Calculated properties

According to HSE06+D3, ottemannite Sn2S3 has a calculated band gap of 1.02 eV. Experimentally, it has a band gap of 1.1 eV (single crystal, 300 K, indirect, XPS and IPES).
According to DFT (r2SCAN), Rb2BaCdF6 (rubidium barium cadmium fluoride) (#4) has a calculated band gap of 5.48 eV.
According to DFT (r2SCAN), K2Al2Si3O10 (Fdd2) has a calculated band gap of 5.45 eV.
At the r2SCAN+rVV10 level, CsNdTe4 (cesium neodymium telluride) (#125) (remark: 4f levels left out) shows a calculated band gap of 0.46 eV.
At the hybrid DFT (HSE06) level, Tl2TeI4 (#139) shows a calculated band gap of 1.81 eV.
According to DD-r2SCANH with spin-orbit coupling, RaZnOSe (Cmcm) has a calculated band gap of 3.29 eV.
According to DFT (r2SCAN), tetragonal LiNH2 has a calculated band gap of 3.88 eV.
At the DD-r2SCANH with spin-orbit coupling level, RbScO2 (rubidium scandium oxide) (#194) shows a calculated band gap of 6.32 eV.
At the hybrid DFT (HSE06) level, Ag3Bi5Br12 (silver bismuth bromide) (#146) shows a calculated band gap of 2.26 eV.
According to hybrid DFT (HSE06), Y2MgTe4 (Fd-3m) has a calculated band gap of 1.32 eV.
At the hybrid DFT (HSE06) level, NiNb2Se6 (P-3m1) shows a calculated band gap of 0.00 eV.
At the hybrid DFT (HSE06) level, CsCl-type BaSe shows a calculated band gap of 2.05 eV. When BaSe (Fm-3m) is measured, the band gap is 3.58 eV.